LaCrO3 [R-3c] by DFT-r2SCAN (remark: not the ground state) → atomic volume 11.8 Å3/atom [experiment: volume 11.79 Å³/atom (diffraction)]
AgRa2ReS4O2 [I4/mmm] by OFR2 → atomic volume 21.6 Å3/atom
Nb3Mo2CrC5N [Cm] by DFT-HSE06 (remark: not the ground state; doubtful: the cell isn't fully relaxed) → atomic volume 10.7 Å3/atom
Ti2PtGe2 [P4/mbm] by PET-MAD-S 1.6 (machine-learned potential) → atomic volume 15.9 Å3/atom
FeCo4Pd5 [Pmmm] by PET-OMat-S (machine-learned potential) → atomic volume 13.4 Å3/atom
Sn2ZnO3 [Pmmn] by MACE-MPA-0+D3(BJ) (machine-learned potential) → atomic volume 17.9 Å3/atom
PbAs2Te4 [Cm] by r2SCAN+rVV10 → atomic volume 29.9 Å3/atom
La3GaO [C2/m] by MACE-MPA-0 (machine-learned potential) → atomic volume 29.4 Å3/atom
RbAg2AuSe2 [C2/m] by DFT-r2SCAN → atomic volume 30.7 Å3/atom
SiS [C2/m] by DFT (LDA) (remark: doubtful: it relaxed to a cell whose proportions differ from the given one's by over 8%) → atomic volume 21.8 Å3/atom
PtTeSe4 [C2/m] by rVV10 → atomic volume 24.6 Å3/atom
PbGe5SSe5 [Pm] by PET-OMAD-S (machine-learned potential) → atomic volume 22.8 Å3/atom
Ta6PdRhPt4 [I4/mmm] by HISS → atomic volume 15.8 Å3/atom
Hf3CdHg2Ga6 [C2/m] by DFT-r2SCAN → atomic volume 18.0 Å3/atom
LiCd2GaS4 [I-42m] by DFT-PBEsol → atomic volume 22.4 Å3/atom
Ca3STe2 [P63/mmc] by r2SCAN+SOC → atomic volume 29.4 Å3/atom
Rh3CrAs4 [Pm] by PET-OMat-S (machine-learned potential) → atomic volume 15.7 Å3/atom
Hg2As3Br [C2/c] by DFT-PBEsol → atomic volume 25.1 Å3/atom
ordered MoS1.2Se0.8 [Cm] by r2SCAN+D3(BJ) → atomic volume 18.9 Å3/atom
Sc2Bi [P4/nmm] by DFT-PBEsol → atomic volume 23.7 Å3/atom
Zr2InAl [Pmmm] by DFT-r2SCAN → atomic volume 20.6 Å3/atom
Sr2Bi2O2S3 [C2/m] by DFT-PBEsol → atomic volume 22.2 Å3/atom
sulvanite Cu3VS4 [P-43m] by DFT-r2SCAN → atomic volume 19.4 Å3/atom [experiment: volume 19.59 Å³/atom (diffraction)]
Y2BiSbO6 [R3] by DFT-HSE06 (remark: doubtful) → atomic volume 17.8 Å3/atom